First-principles data

We ran PBEsol on Sr₃In₃Sn₂GeH₃ (R3, #146) and found that its mean atomic volume is 22.8 Å^3/atom.
We ran PET-OMAD-S (machine-learned potential) on Sc₂HfCu (P4/mmm, #123) and found that its mean atomic volume is 19.4 Å^3/atom.
When Ca₆SiGeN₆ (R3, #146) is calculated with PET-OMAD-S (machine-learned potential), the mean atomic volume is 15.4 Å^3/atom.
We ran PBEsol on SrCaIrAuIn4 (P1) and found that its mean atomic volume is 23.3 Å^3/atom.
When Sn₄C₂PSe (Amm2, #38) is calculated with PBEsol, the mean atomic volume is 17.9 Å^3/atom.
We ran rigid-ion Morse (force field) on ordered Ge₀.₅Si₀.₅O₂ (Pc, #7) (remark: doubtful) and found that its mean atomic volume is 18.2 Å^3/atom.
We ran PBEsol on MgCdZn₂Se₄ (Cm, #8) and found that its mean atomic volume is 24.8 Å^3/atom.
We ran PET-OMAD-S (machine-learned potential) on PbZn₃SSe₃ (Pmm2, #25) and found that its mean atomic volume is 24.6 Å^3/atom.
We ran r2SCAN on AuAg (Pmma, #51) and found that its mean atomic volume is 17.4 Å^3/atom.
When KOsF6 (R-3) is measured, the volume is 15.14 Å³/atom (diffraction). When KOsF₆ (R3̄, #148) is calculated with r2SCAN, the mean atomic volume is 14.4 Å^3/atom.
We ran MACE-MPA-0 (machine-learned potential) on ScMg₂Cu₂ (P1̄, #2) and found that its mean atomic volume is 18.7 Å^3/atom.
We ran r2SCAN on CsVCl₆ (C2/m, #12) and found that its mean atomic volume is 30.7 Å^3/atom.
We ran MACE-MPA-0 (machine-learned potential) on Ca₂TiGeO₆ (I4/m, #87) and found that its mean atomic volume is 11.1 Å^3/atom.
We ran PET-MAD-S 1.6+D3(BJ) (machine-learned potential) on CsCaBr3 (Cmcm) and found that its mean atomic volume is 35.1 Å^3/atom.
When CoPt₂Al₄ (P2/m, #10) is calculated with PET-OMat-S (machine-learned potential), the mean atomic volume is 14.7 Å^3/atom.
We ran r2SCAN+D3(BJ) on Hg₄Sr₃ZnO₈ (R3̄m, #166) and found that its mean atomic volume is 18.0 Å^3/atom.
We ran r2SCAN-L on Li₂BaP₂ (Fmmm, #69) and found that its mean atomic volume is 19.7 Å^3/atom.
When Ag₅F₄Br (I4/m, #87) is calculated with WC, the mean atomic volume is 15.9 Å^3/atom.
When Ca₂OPo (P4/nmm, #129) is calculated with PET-MAD-S 1.6 (machine-learned potential), the mean atomic volume is 23.7 Å^3/atom.
When TiAu₉ (C2/m, #12) is calculated with MACE-MPA-0 (machine-learned potential), the mean atomic volume is 17.8 Å^3/atom.
When BaZn2Bi2 (P-3m1) is calculated with PET-OMat-S (machine-learned potential), the mean atomic volume is 32.5 Å^3/atom.
When Zr₃Te₂Se (R32, #155) is calculated with PET-OMAD-S (machine-learned potential), the mean atomic volume is 22.1 Å^3/atom.
When TiW₃ (Fm3̄m, #225) is calculated with PBEsol, the mean atomic volume is 15.5 Å^3/atom.
When LuScMnFe₃C₄ (C2, #5) is calculated with HSE06, the mean atomic volume is 10.4 Å^3/atom.
When Ba₂LiAg₃InGe₃ (P4̄m2, #115) is calculated with PET-OMat-S (machine-learned potential), the mean atomic volume is 24.6 Å^3/atom.
We ran PET-OMat-S (machine-learned potential) on Ti₂IrAl₈ (P4/mmm, #123) and found that its mean atomic volume is 16.3 Å^3/atom.
We ran PET-OMat-S (machine-learned potential) on MnFePd3Ni3 (Pmmm) and found that its mean atomic volume is 13.1 Å^3/atom.
We ran SevenNet-0 (machine-learned potential) on V₃MoB₄ (Pm, #6) and found that its mean atomic volume is 9.5 Å^3/atom.
We ran MACE-MPA-0 (machine-learned potential) on NaBa₃SrTa₃O₁₂ (R3̄m, #166) and found that its mean atomic volume is 14.5 Å^3/atom.
When CoCu₇Pd (Imm2, #44) is calculated with PBEsol, the mean atomic volume is 11.7 Å^3/atom.
When Cd₃Hg₂S₂Te₃ (R3m, #160) is calculated with r2SCAN, the mean atomic volume is 31.3 Å^3/atom.
When Al₅InN₅As (Cm, #8) is calculated with MACE-MPA-0 (machine-learned potential), the mean atomic volume is 13.0 Å^3/atom.